Computed values

DFT (PBE) gives NiAs-type chromium antimonide (P6_3/mmc) (AFM, alternating (0001) planes) a mean atomic volume of 20.2 A^3/atom. Experimentally, CrSb (P63/mmc) has a volume of 19.88 Å³/atom (diffraction).
DFT (PBEsol) gives rhombohedral NiPd (R-3m) (remark: doubtful) an ω_p ∥ c of 6.796 eV.
DFT (r2SCAN) predicts that ZnAl2O4 spinel (Fd-3m) has a mean atomic volume of 9.4 A^3/atom. Experiment gives it a volume of 9.46 Å³/atom (diffraction).
SCAN gives monoclinic ordered AlP0.75As0.25 (Cm) (lattice parameters set to Ga4P3As values) a calculated E_gap of 1.81 eV.
vdW-DF-C09 predicts that monoclinic NbWN2Cl2 (Cm) (ε_biax = +2.4% in the (100) plane) has a mean atomic volume of 15.5 A^3/atom.
PBE+D3(BJ) predicts that demicheleite-(Br) (bismuth sulfobromide) (Pnma) (uniaxial strain ε = +3.6% along [010]) has a m_e* of 0.39 mₑ.
mBJ predicts that alpha-Sr3P2O8 has a m_e* of 2.09 mₑ.
DFT (PBE) predicts that a two-dimensional structure of ordered HfSSe0.5Te0.5 (+2.4% in-plane biaxial strain) has an EA of 4.76 eV.